Compound	Symmetry	System	Functional	Remark	Result	measured
trigonal RuAl2O5	P-3m1, trigonal	-	r²SCAN	-	density 4.15 g/cm³; formation energy with respect to competing phases 272 meV/atom; cohesive energy per atom 5.70 eV per atom; electronic DOS g(E_F) 0.18 per eV per atom	-
tetragonal RhFe2Ta	P4/mmm, tetragonal	-	r²SCAN	the magnetic order is undecided	maximum atomic magnetic moment μ_max 2.98 Bohr magnetons; saturation magnetic polarisation J_s 1.08 T; unsigned degree of spin polarisation at E_F 22 %; min(E_non-FM) − E_FM 0.0 meV per magnetic atom	-
MnTiN2	P3m1	-	r2SCAN, by a search for non-collinear orders	-	net magnetic moment (non-collinear calculation) 0.00 μB per formula unit	-
CaMgCoSnS4	Pm	-	r²SCAN	-	density 3.45 g/cm³; formation energy with respect to competing phases 46 meV/atom; cohesive energy per atom 4.19 eV per atom	-
monoclinic strontium dicarbide	C2/m, monoclinic	-	derived from diffusion Monte Carlo on cohesion (with LDA's fixed nodes) and from the RPA on formation and cohesion (on r2SCAN's orbitals)	-	cohesive-energy deficit in the random-phase approximation (RPA) 0.33 eV per atom	-
Cr3C2	Pnma	no spin	r²SCAN	-	modulus of rigidity 185 GPa; E 470 GPa	Cr3C2 (Pnma): shear modulus 182 GPa (polycrystal, ultrasonic interferometry); Cr3C2 (orthorhombic, Pnma): Young's modulus 373 GPa (ceramic)
orthorhombic Zr2SiN4	Pbam, orthorhombic	-	r²SCAN	-	density 5.99 g/cm³; formation energy with respect to competing phases 222 meV/atom; cohesive energy per atom 6.44 eV per atom; electronic DOS g(E_F) 0.01 per eV per atom	-
orthorhombic lithium indium selenide	Pmc2_1, orthorhombic	-	r²SCAN	-	net magnetic moment μ 0.00 μB/atom	-
monoclinic zirconium molybdate	C2/c, monoclinic	-	HSE06	-	calculated E_g^dir 4.45 eV	-
orthorhombic Al5Ga3Fe2	Cmcm, orthorhombic	-	r²SCAN	-	maximum atomic magnetic moment μ_max 1.10 Bohr magnetons; saturation magnetic polarisation J_s 0.00 T; unsigned degree of spin polarisation at E_F 0.00 %	-
monoclinic MoMn2F7	C2, monoclinic	-	r2SCAN+U	-	maximum atomic magnetic moment μ_max 4.25 Bohr magnetons; saturation magnetic polarisation J_s 0.00 T; min(E_non-FM) − E_FM -14 meV per magnetic atom	-
rhombohedral Cr3TeSe2	R-3m, rhombohedral	-	r2SCAN+rVV10	-	mean atomic volume 20.3 Å³/atom	-